{"compound": "Mg2SnSiN4", "space_group": "I-42m", "system": "P = 20 GPa", "method": "GGA-PBEsol", "remark": "without LO-TO splitting", "highest-frequency Γ mode without LO–TO splitting [1/cm]": 890}
{"compound": "In4S3SeTe2", "space_group": "R3m", "system": "cell parameters taken from Sb4S3SeTe2", "method": "r2SCAN+D3(BJ)", "remark": "without LO-TO splitting", "highest-frequency Γ mode without LO–TO splitting [1/cm]": 253}
{"compound": "ZnHgSe2", "space_group": "Cm", "system": "+2% uniaxial strain along [001], other dimensions held", "method": "Stillinger-Weber (force field)", "remark": "without LO-TO splitting", "highest-frequency Γ mode without LO–TO splitting [1/cm]": 308}
{"compound": "HfZr2TiN2", "space_group": "Amm2", "method": "SevenNet-0 (machine-learned potential)", "remark": "without LO-TO splitting", "highest-frequency Γ mode without LO–TO splitting [1/cm]": 513}
{"compound": "Hf5Cd", "space_group": "P4/mmm", "system": "+1% uniaxial strain along [100]", "method": "SevenNet-l3i5 (machine-learned potential)", "remark": "without LO-TO splitting", "highest-frequency Γ mode without LO–TO splitting [1/cm]": 128}
{"compound": "SrIr2As2", "space_group": "I4/mmm", "method": "GGA-PBEsol", "remark": "without LO-TO splitting", "highest-frequency Γ mode without LO–TO splitting [1/cm]": 266}
{"compound": "CuSO4", "space_group": "I-4", "method": "MACE-MPA-0 (machine-learned potential)", "remark": "doubtful: it relaxed to a cell whose proportions differ from the given one's by over 8%; without LO-TO splitting", "highest-frequency Γ mode without LO–TO splitting [1/cm]": 942, "experiment": "CuSO4 (Pnma): highest zone-centre phonon 1195 cm⁻¹ (powder, Raman)"}
{"compound": "Ba4Pd4Te3Se", "space_group": "Imm2", "system": "under biaxial strain of +3% in the (010) plane, other dimensions fixed", "method": "r²SCAN", "remark": "without LO-TO splitting", "highest-frequency Γ mode without LO–TO splitting [1/cm]": 129}